{"formula": "hexagonal YGaGe", "sg": "No. 189", "case": "fixed YGaPb cell", "xc": "PBEsol", "remark": "doubtful", "D(E) averaged from about 0.2 eV below to about 0.2 eV above E_F [states/eV per atom]": 0.561}
{"formula": "tetragonal Re₂AuGa", "sg": "No. 123", "xc": "revPBE", "average volume per atom [A^3/atom]": 15.4}
{"formula": "Li2MnCl4", "sg": "Cmmm", "xc": "PET-OMat-S (machine-learned potential)", "average volume per atom [A^3/atom]": 20.3}
{"formula": "tetragonal TlKMnF₄", "sg": "No. 107", "xc": "r2SCAN", "m_e* [m₀]": 0.67}
{"formula": "orthorhombic Cu₃CoNi₂P₃", "sg": "No. 38", "case": "(010)-plane biaxial strain: -0.5%", "xc": "PBE", "average volume per atom [A^3/atom]": 11.8}
{"formula": "Pb4SSe3", "sg": "P-6m2", "xc": "PBEsol", "remark": "without LO-TO splitting", "highest optical phonon frequency at Γ [cm-1]": 176}
{"formula": "monoclinic PtMoSe₄", "sg": "No. 10", "xc": "LDA", "D(E) averaged from about 0.2 eV below to about 0.2 eV above E_F [states/eV per atom]": 0.619}
{"formula": "Zr4Nb3N7", "sg": "C2/m", "xc": "PBEsol", "lattice parameter a [Å]": 13.84, "unit cell dimension b [Å]": 3.151, "c [Å]": 7.819, "crystal density [g/cm³]": 7.809, "mean nearest-neighbour distance [Å]": 2.200, "lattice angle β of the conventional cell [°]": 112.3}
{"formula": "PbSn₃O₄", "case": "atomically thin sheet, uniaxial Δa/a_0 = +1.2%, with a the shortest lattice vector", "xc": "HSE06@PBE", "remark": "doubtful", "E_vac − E_CBM [eV]": 1.97}
{"formula": "NbW2C3", "sg": "P-62m", "case": "at 10 GPa", "xc": "r2SCAN", "D(E) averaged from about 0.2 eV below to about 0.2 eV above E_F [states/eV per atom]": 0.389}
{"formula": "Ga4SbAs2P", "sg": "P-42m", "case": "+1% biaxial strain in the (001) plane", "xc": "PET-OMAD-S (machine-learned potential)", "energy relative to the unstrained structure [meV atom⁻¹]": 1.375, "mean biaxial stress (tension positive) [GPa]": 0.931}
{"formula": "Ni2NCl", "sg": "P-4m2", "xc": "PBE", "remark": "doubtful", "D(E) averaged from about 0.2 eV below to about 0.2 eV above E_F [states/eV per atom]": 0.463}
{"formula": "Ti3Co3Ge2Si", "sg": "P-6", "case": "+1% biaxial strain in the (0001) plane", "xc": "PBEsol", "average volume per atom [A^3/atom]": 13.2}
{"formula": "orthorhombic SrMnCO₂", "sg": "No. 47", "case": "+1% strain applied along the [100] axis", "xc": "PBE", "net magnetic moment μ [μB/atom]": 0.00}
{"formula": "MnCoNi2", "sg": "Pmmm", "case": "-1.5% uniaxial strain along [001]", "xc": "PBE", "longest Co–X distance (X = first-shell neighbor) [Å]": 2.506, "average transverse strain [%]": 0.329}
{"formula": "rhombohedral Li₂MgMnPd₄", "sg": "No. 166", "xc": "PBEsol", "lattice parameter a [Å]": 4.279, "c [Å]": 21.00, "crystal density [g/cm³]": 7.760, "mean nearest-neighbour distance [Å]": 2.587, "shortest Mg–neighbor distance in the first coordination shell [Å]": 2.634, "longest Mg–X distance (X = first-shell neighbor) [Å]": 2.655}
{"formula": "NaScO2", "sg": "I41/amd", "case": "at 3 GPa", "xc": "PBEsol", "remark": "doubtful", "static dielectric constant ε_0": 31.6}
{"formula": "tetragonal MnFeNi₆", "sg": "No. 123", "case": "-0.8% strain applied along the [001] axis", "xc": "PBE", "lattice parameter a [Å]": 3.569, "c [Å]": 7.059, "crystal density [g/cm³]": 8.550, "mean nearest-neighbour distance [Å]": 2.497, "shortest Ni–neighbor distance in the first coordination shell [Å]": 2.488, "longest Ni–X distance (X = first-shell neighbor) [Å]": 2.531}
{"formula": "monoclinic germanium oxide", "sg": "No. 9", "xc": "PBE", "shortest Ge–neighbor distance in the first coordination shell [Å]": 1.756, "longest Ge–X distance (X = first-shell neighbor) [Å]": 1.774}
{"formula": "tetragonal GeSiO₄", "sg": "No. 113", "case": "(100)-plane biaxial strain: +1.2%", "xc": "PBEsol", "m_e* [m₀]": 0.32}
{"formula": "monoclinic VPtTe₄", "sg": "No. 10", "case": "(001)-plane biaxial strain: -2%", "xc": "LDA", "calculated band gap [eV]": 0.00}
{"formula": "C14 Laves phase NbFe2", "sg": "P63/mmc", "case": "spins ferromagnetic", "xc": "PBE", "formation energy per atom [eV per atom]": -0.15, "experiment": "NbFe2 (C14 Laves (MgZn2 type), P63/mmc): formation enthalpy -40.8 kJ/mol, or -0.141 eV/atom (drop solution calorimetry)"}
{"formula": "rhombohedral PdAu", "sg": "No. 166", "case": "(0001)-plane biaxial strain: +1%", "xc": "PBEsol", "perpendicular strain ε_⊥ along the (0001) normal [%]": -0.992}
{"formula": "rhombohedral Co₂CuAl₂", "sg": "No. 166", "case": "(0001)-plane biaxial strain: -2.4%", "xc": "PBE", "average volume per atom [A^3/atom]": 12.3}
{"formula": "orthorhombic WMoPt₂", "sg": "No. 25", "xc": "PBEsol", "average volume per atom [A^3/atom]": 15.0}
{"formula": "orthorhombic Nb₂ZrO₆", "sg": "No. 71", "case": "(001)-plane biaxial strain: -2.25%", "xc": "SevenNet-l3i5 (machine-learned potential)", "energy relative to the unstrained structure [meV atom⁻¹]": 10.11, "mean biaxial stress (tension positive) [GPa]": -6.821}
{"formula": "PtPb", "sg": "P63/mmc", "xc": "PBE", "crystal density [g/cm³]": 14.45, "mean nearest-neighbour distance [Å]": 2.832, "lattice parameter a [Å]": 4.385, "c [Å]": 5.555, "⟨d⟩ from the Pb site to its 6 NNs [Å]": 2.887, "experiment": "a = 4.258, c = 5.467 Å (anti-NiAs type, 298 K)"}
{"formula": "orthorhombic Sn₂ZrTiO₆", "sg": "No. 38", "xc": "rSCAN", "calculated E_g^dir [eV]": 1.848}
{"formula": "2H-copper indium oxide", "case": "+1% strain applied along the [0001] axis", "xc": "PBEsol", "remark": "without LO-TO splitting", "highest optical phonon frequency at Γ [cm-1]": 696, "experiment": "unstrained CuInO2 (3-layer polytype, R-3m): highest zone-centre phonon 678 cm⁻¹ (powder, Raman)"}
{"formula": "orthorhombic W₃MoS₆Se₂", "sg": "No. 44", "case": "(010)-plane biaxial strain: -2%", "xc": "GFN1-xTB (tight binding)", "remark": "doubtful", "reciprocal of the direction-averaged inverse hole effective mass [m₀]": 1.071}
{"formula": "monoclinic Ti₇NiSi₈", "sg": "No. 6", "xc": "r2SCAN", "D(E) averaged from about 0.4 eV below to about 0.4 eV above E_F [states/eV per atom]": 0.531}
{"formula": "rhombohedral NiAg", "sg": "No. 166", "xc": "PBEsol", "D(E) averaged from about 0.2 eV below to about 0.2 eV above E_F [states/eV per atom]": 0.988, "⟨v_F⟩ [10⁵ m/s]": 3.187, "spin polarization near E_F [%]": -41.46, "largest on-site spin moment [μB]": 0.234}